Calculated properties

[DFT-r2SCAN] hexagonal Au2Pd3Ca [P6/mmm]: calculated band gap Eg = 0.00 eV
[PET-OMAD-S (machine-learned potential)] tetragonal Ga2AsBi [I-42d]: lowest q = 0 optical phonon frequency ν_opt (minus sign if imaginary) = 43.74 cm⁻¹, mean κ_lat (T = 300 K) = 7.095 W m-1 K-1, in-plane (⊥ c) lattice thermal conductivity at room temperature = 7.306 W m-1 K-1, c-axis lattice thermal conductivity at room temperature = 6.672 W m-1 K-1, mean phonon thermal conductivity κph at room temperature, excluding phonon-isotope scattering = 7.117 W m-1 K-1
[PET-OMat-S (machine-learned potential)] tetragonal PtRh2DyB [P4/mmm]: formation energy per atom = -0.86 eV/atom
[DFT (LDA)] Li2CdGeSe2Te2 [Fmm2], +2% biaxial strain in the (010) plane: E(ε) − E(0) = 3.846 meV per atom, avg. in-plane stress (+ = tension) = 1.228 GPa
[DFT-r2SCAN] cubic LiRb2Sb [F-43m]: average volume per atom = 34.3 Å3/atom
[DFT-PBEsol] monoclinic Nb2PbO6 [C2/m]: ε(0) = 28.6 [experiment: Nb2PbO6 (tungsten bronze): static permittivity 225 (ceramic, 298 K)]
[DFT-PBEsol] α-cristobalite SiO2, (001) plane strained biaxially by -0.5%: average volume per atom = 14.8 Å3/atom [experiment: unstrained SiO2 (P41212): volume 14.36 Å³/atom (301 K, diffraction)]
[DFT-r2SCAN] tetragonal PtS [P4_2/m], (001) plane strained biaxially by +0.75%: average volume per atom = 17.4 Å3/atom [experiment: unstrained PtS (P42/mmc): volume 18.36 Å³/atom (diffraction)]
[WC] orthorhombic Ag5Ti3 [Amm2]: formation energy per atom = 0.08 eV/atom
[DFT-PBEsol] orthorhombic PtRuO4 [Cmmm] (remark: doubtful): maximum phonon frequency at Γ (simulation cell) = 724.3 cm⁻¹
[DFT-PBEsol] cubic Ag3Te [Pm-3m]: λ = 0.450, electronic mean free path ℓ at room temperature = 10.17 nm
[DFT-PBEsol] rhombohedral AgCa2O6I [R3], +3% axial strain in the [1-100] direction: lowest q = 0 optical phonon frequency ν_opt (minus sign if imaginary) = 57.15 cm⁻¹, mean electronic dielectric constant ε∞ = 3.976, long-wavelength index of refraction (isotropic average) = 1.994
[PET-OMat-S (machine-learned potential)] trigonal Al4In2AsSb5 [P3m1]: Voigt–Reuss–Hill shear modulus = 23.70 GPa, polycrystalline Young's modulus (Hill) = 60.51 GPa, elastic stiffness c11 = 79.26 GPa, elastic stiffness c12 = 29.23 GPa, elastic stiffness c13 = 24.61 GPa, elastic stiffness c33 = 90.73 GPa
[HISS] Ag2Ga2S3Se [C2]: average volume per atom = 22.2 Å3/atom
[EDIP (force field)] monoclinic Si [C2/m], external pressure of 2 GPa: average volume per atom = 20.9 Å3/atom [experiment: Si (Fd-3m) at ambient pressure: volume 20.02 Å³/atom (298 K, diffraction)]
[PET-OMAD-S (machine-learned potential)] rhombohedral In5N2PAs2 [R3m], (0001) in-plane biaxial strain of +2.4%, no out-of-plane cell relaxation (remark: without LO-TO splitting): highest-frequency Γ mode without LO–TO splitting = 501 cm⁻¹